Computed values

crystal, space group, case, experiment, method, remark, mean atomic volume [Å^3/atom]
Rb2IBrF2, Cmcm, -, -, GGA-PBEsol, -, 27.8
Ti2SSe3, Pm, -, -, HSE06+D3(BJ), -, 19.7
orthorhombic ordered In0.5Ga0.5As0.25P0.75, "Pmm2, No. 25", -, -, GGA-PBEsol, -, 23.3
tetragonal B2NAs, "P-4m2, No. 115", -, -, GFN1-xTB (tight binding), -, 9.6
stannite-type copper zinc germanium selenide, -, uniaxially strained by -1.2% along [100], unstrained Cu2ZnGeSe4 (I-42m): volume = 21.73 Å³/atom (diffraction), r²SCAN, -, 21.7
trigonal Hf2W3VC6, "P3m1, No. 156", -, -, SG4, -, 10.6
cubic Ti2TaAl, "Fm-3m, No. 225", -, -, MACE-MPA-0 (machine-learned potential), -, 16.1
monoclinic silver bismuthate (AgBiO3), "C2/m, No. 12", -, AgBiO3 (R-3): volume = 14.81 Å³/atom (diffraction), optB88-vdW, -, 15.6
scrutinyite (lead dioxide), -, uniaxially strained by +1% along [100], unstrained PbO2 (Pbcn): volume = 13.49 Å³/atom (diffraction), SCAN, -, 13.8
tetragonal Ag2MnPbTe4, "I-42m, No. 121", -, -, PET-OMat-S (machine-learned potential), -, 34.0
Heusler Co2FeSn, "Fm-3m, No. 225", -, -, GGA-PBEsol, -, 12.9
Na2Be2AsP, Imma, -, -, r²SCAN, -, 16.5
monoclinic ZrTiN2O, "C2/m, No. 12", -, -, r2SCAN+D3(BJ), -, 12.1
tetragonal CsRbHfBr6, "I-4, No. 82", -, -, r²SCAN, doubtful, 35.6
tetragonal aluminum arsenate (AlAsO4), "I-4, No. 82", +2% biaxial strain parallel to (001), unstrained AlAsO4 (P3121): volume = 13.68 Å³/atom (diffraction), GGA-PBEsol, -, 16.9
trigonal Y3ScC2Te2, "P3m1, No. 156", -, -, optB88-vdW, -, 21.3